1. ordered W₀.₅Mo₀.₅O₃ (P2₁): DFT-PBEsol (remark: without LO-TO splitting) highest zone-center phonon frequency 1014 cm⁻¹
2. BaMgBiCl (P4/nmm): MACE-MPA-0 (machine-learned potential) (remark: without LO-TO splitting) highest zone-center phonon frequency 271 cm⁻¹
3. alpha-cristobalite SiO₂: MACE-MPA-0+D3(BJ) (machine-learned potential) (remark: without LO-TO splitting) highest zone-center phonon frequency 1145 cm⁻¹ [measured: highest zone-centre phonon = 1196 cm⁻¹ (powder, infrared spectroscopy)]
4. CsCl-type AgMg: DFT-r2SCAN (remark: without LO-TO splitting) highest zone-center phonon frequency 206 cm⁻¹
5. In₈NAs₄Sb₃ (P3m1): PET-OMat-S (machine-learned potential) (remark: without LO-TO splitting) highest zone-center phonon frequency 463 cm⁻¹
6. Al₆PAs₂Sb₃ (P3m1): DFT (LDA) (remark: without LO-TO splitting) highest zone-center phonon frequency 426 cm⁻¹
7. SbNbO₄ (P1̄): DFT-r2SCAN (remark: without LO-TO splitting) highest zone-center phonon frequency 893 cm⁻¹
8. Cd₂AsCl (P3m1): PBE+D3(BJ) (remark: without LO-TO splitting) highest zone-center phonon frequency 207 cm⁻¹